DFT results

1. KLaSn2O6 (potassium lanthanum tin oxide) in P4/mmm, tetragonal, -2.4% uniaxial strain along [100]: GGA-PBEsol average volume per atom 13 Å3/atom
2. GaTaO4 in Immm: GGA-PBEsol average volume per atom 11 Å3/atom
3. L12 TiRh3: LAK average volume per atom 15 Å3/atom; vs observed: volume = 13.96 Å³/atom (diffraction)
4. HgF (mercury fluoride) in I4/mmm, tetragonal: r²SCAN+rVV10 average volume per atom 18 Å3/atom; vs observed: volume = 18.25 Å³/atom (diffraction)
5. LaCuO3 in Pm-3m, at 4 GPa: r²SCAN average volume per atom 11 Å3/atom; vs observed: LaCuO3 (P4/mmm) at ambient pressure: volume = 11.59 Å³/atom (diffraction)
6. Ca2Ta2O7 in Fd-3m, +0.5% uniaxial strain along [110]: GGA-PBEsol average volume per atom 13 Å3/atom; vs observed: unstrained Ca2Ta2O7 (Fd-3m): volume = 12.67 Å³/atom (diffraction)
7. Cd3PbSe4 (cadmium lead selenide) in Pm-3m, cubic: HSE average volume per atom 25 Å3/atom
8. Fe-Zn compound Fe5Zn in Cmmm, orthorhombic: GGA-PBEsol average volume per atom 11 Å3/atom
9. Na2Nb2Se3S in P3m1: r²SCAN average volume per atom 20 Å3/atom
10. Cd3Sn2Se3TeS in Cm: GGA-PBEsol average volume per atom 29 Å3/atom
11. SnGe3C6 in R3m: r²SCAN average volume per atom 12 Å3/atom
12. Cu2ZnSiO4 in C2/m: MACE-MPA-0 (machine-learned potential) average volume per atom 11 Å3/atom
13. Cr-Rh-Pt compound CrRh6Pt in P4/mmm, tetragonal: GGA-PBEsol average volume per atom 13 Å3/atom
14. GeSi3C3Sn in P3m1, trigonal, -2% uniaxial strain along [0001]: r²SCAN average volume per atom 14 Å3/atom
15. Co-Ga-Al compound CoGaAl in P4_2/mmc, tetragonal: GGA-PBEsol average volume per atom 15 Å3/atom
16. TaAg3 in Fm-3m: HSE average volume per atom 17 Å3/atom